DFT results

According to DFT-PBEsol, W<sub>3</sub>Al [Pm-3n] (remark: without LO-TO splitting) has a highest Γ-point phonon frequency of 352 1/cm.
At the vdW-DF-cx level, InGaSe2 [P-6m2] (remark: without LO-TO splitting) shows a highest Γ-point phonon frequency of 296 1/cm.
In the lab, AsSb (R-3m) shows a volume of 25.35 Å³/atom (diffraction). According to DFT-PBE, AsSb [P4/mmm] has an atomic volume of 25.5 Å³/atom.
According to DFT-PBEsol, alpha-CsSO2F [Pnma] (-2% biaxial strain in the (001) plane) has an atomic volume of 21.4 Å³/atom.
Measurements on CO2 (alpha-CO2 (cubic), Pa-3) find a highest zone-centre phonon of 2344 cm⁻¹ (film, 65 K, infrared transmission spectroscopy). According to DFT-PBEsol, α-cristobalite-like CO<sub>2</sub> (remark: without LO-TO splitting) has a highest Γ-point phonon frequency of 1242 1/cm.
At the DFT-PBEsol level, rock-salt VC [Fm-3m] (5 GPa) (remark: without LO-TO splitting) shows a highest Γ-point phonon frequency of 590 1/cm.
According to rev-vdW-DF2, TiMo2WTe8 [Pmm2] (+1.5% biaxial strain in the (010) plane) has a unit cell dimension a of 3.621 angstrom, a lattice parameter b of 13.66 angstrom, a unit cell dimension c of 6.314 angstrom, a ρ<sub>calc</sub> of 7.677 g/cc, a mean nearest-neighbour distance of 2.748 angstrom and a shortest center-to-vertex distance in the W coordination polyhedron of 2.747 angstrom.
At the DFT (r2SCAN) level, CdMn2O4 [I41/a] (on the lattice of MgMn2O4) shows a highest spin magnetic moment among all atomic sites of 3.696 Bohr magnetons.
Experiment gives unstrained SrTiO3 (Pm-3m) a shear modulus of 116.8 GPa and a Young's modulus of 285 GPa. Experiment gives unstrained SrTiO3 (cubic perovskite, Pm-3m) a C11 of 317.6 GPa (single crystal, 295 K). Experiment gives unstrained SrTiO3 (cubic, Pm-3m) a C12 of 102.5 GPa (single crystal) and a C44 of 123.6 GPa (single crystal). At the DFT (r2SCAN) level, SrTiO<sub>3</sub> [Pm-3m] (fixed SrFeO<sub>3</sub> cell) shows a shear modulus (VRH average) of 144.7 GPa, a Hill-averaged Young's modulus of 363.3 GPa, a single-crystal elastic constant C11 of 465.3 GPa, a single-crystal elastic constant C12 of 139.4 GPa and a single-crystal elastic constant C44 of 133.6 GPa.
According to optB88-vdW, LuAuGe [P6<sub>3</sub>mc] (+1% [0001] uniaxial strain, lateral dimensions fixed) (remark: doubtful) has an electronic DOS in a window of about ±0.2 eV centered on the Fermi energy of 0.152 states/eV per atom.
At the DFT-PBE level, LiNi<sub>4</sub>Au<sub>2</sub>Cd [Pmmm] (fixed LiPt<sub>4</sub>Au<sub>2</sub>Cd cell) (remark: doubtful) shows an electronic DOS in a window of about ±0.2 eV centered on the Fermi energy of 1.195 states/eV per atom.
At the DFT-PBE level, wurtzite AlN [P63mc] (+1% biaxial strain in the (10-10) plane, other dimensions held) shows a directional harmonic mean hole mass ⟨1/m<sub>h</sub>*⟩⁻¹ of 0.645 m_e, a ΔE vs. the undeformed cell of 2.904 meV atom⁻¹ and an average in-plane stress (σ<sub>xx</sub> + σ<sub>yy</sub>)/2 (tensile > 0) of 4.458 GPa.
According to DFT (r2SCAN), Sc<sub>2</sub>TlP<sub>3</sub> [P-6m2] has a ρ<sub>calc</sub> of 5.197 g/cc, a mean nearest-neighbour distance of 2.696 angstrom, a unit cell dimension a of 3.832 angstrom, a unit cell dimension c of 9.732 angstrom and a Tl-site bond length averaged over the 6 nearest neighbours of 2.852 angstrom.
According to revPBE, GePb<sub>2</sub> [P-3m1] has a calculated electronic band gap of 0.00 eV.
According to mBJ, ordered Sn<sub>0.5</sub>Ge<sub>0.5</sub>O<sub>2</sub> [Pmn2<sub>1</sub>] (uniaxial strain ε = +2% along [100]) has a calculated electronic band gap of 2.61 eV.
At the SevenNet-0 (machine-learned potential) level, BaSrAl8 [Cmmm] shows a lowest ω<sub>opt</sub>(Γ) (< 0 if imaginary) of 35.53 1/cm.
In experiments on YRh2Ge2 (I4/mmm), the volume is 17.18 Å³/atom (diffraction). According to DFT-PBEsol, YRh<sub>2</sub>Ge<sub>2</sub> [I4/mmm] has an atomic volume of 17.1 Å³/atom.
At the rVV10 level, Ge2V2Te5 [P-3m1] shows an atomic volume of 27.2 Å³/atom.
Experimentally, ZrCl4 (P2/c) has a formation enthalpy of -981 kJ/mol (298 K). At the SevenNet-l3i5+D3(BJ) (machine-learned potential) level, ZrCl<sub>4</sub> [P2/c] shows a heat of formation of -1.90 eV atom⁻¹.
At the DFT-PBE level, ordered Mg<sub>0.75</sub>Cd<sub>0.25</sub>O [P2/m] shows an incompressibility of 140 GPa.
Experimentally, unstrained Cs2AgInCl6 (Fm-3m) has a volume of 28.68 Å³/atom (213 K, diffraction). According to MACE-MPA-0+D3(BJ) (machine-learned potential), cubic cesium silver indium chloride (uniaxial strain ∥ [111]: +2%) has an atomic volume of 29.5 Å³/atom.
According to DFT-PBEsol, ordered Ba<sub>0.5</sub>Sr<sub>0.5</sub>TiO<sub>3</sub> [R3m] (+1.5% isotropic strain within the (0001) plane) has a ΔE vs. the undeformed cell of 5.505 meV atom⁻¹ and an average in-plane stress (σ<sub>xx</sub> + σ<sub>yy</sub>)/2 (tensile > 0) of 4.875 GPa.
According to PBE0@PBE, a two-dimensional crystal of PbSnO<sub>2</sub> (biaxially strained in plane by +2%) (remark: doubtful) has a valence band maximum below the vacuum level of 6.54 eV.
At the PET-OMat-S (machine-learned potential) level, AgCu<sub>2</sub>N [P4/mmm] shows a single-crystal elastic constant C44 of 11.64 GPa and an isotropic Poisson ratio (VRH) of 0.353.
According to revPBE, InGa<sub>4</sub>AlN<sub>6</sub> [P3m1] (uniaxial strain ε = -3% along [0001]) has an effective mass of electrons of 0.18 m_e.
When unstrained MgSiN2 (Pna21) is measured, the density is 3140 kg/m³ (ceramic, 300 K). According to DFT-PBEsol, chalcopyrite MgSiN2 [I-42d] (+3% uniaxial strain along [110]) has a unit cell dimension a of 4.689 angstrom, a unit cell dimension c of 7.762 angstrom, a ρ<sub>calc</sub> of 3.130 g/cc, a mean nearest-neighbour distance of 1.843 angstrom, a shortest center-to-vertex distance in the Mg coordination polyhedron of 2.107 angstrom and a longest Mg bond length in the first coordination shell of 2.122 angstrom.
In the lab, BaSnO3 (Pm-3m) shows a band gap of 3.1 eV (perovskite). According to GW (G₀W₀@PBE), cubic BaSnO<sub>3</sub> [Pm-3m] (Pmmm initial structure) has a calculated electronic band gap of 2.10 eV.
According to PET-OMAD-S (machine-learned potential), Co6ZnGeC2 [P4/mmm] (+0.8% biaxial strain in the (001) plane) has an atomic volume of 10.1 Å³/atom.
According to DFT-PBEsol, CuSiSb<sub>2</sub> [P4/mmm] has an atomic volume of 19.5 Å³/atom.
According to DFT (r2SCAN), a two-dimensional crystal of ordered W<sub>0.5</sub>Mo<sub>0.5</sub>STe (biaxially strained in plane by +2.4%) has a calculated electronic band gap of 1.08 eV.
According to PBE+D3(BJ), ordered GaTe<sub>0.25</sub>Se<sub>0.25</sub>S<sub>0.5</sub> [P3m1] has an effective mass of electrons of 0.13 m_e.
According to PBE+D3(BJ), Au2Cu2InSn [I4mm] (+2.25% shear strain between [110] and [001]) has an electronic DOS in a window of about ±0.2 eV centered on the Fermi energy of 0.306 states/eV per atom.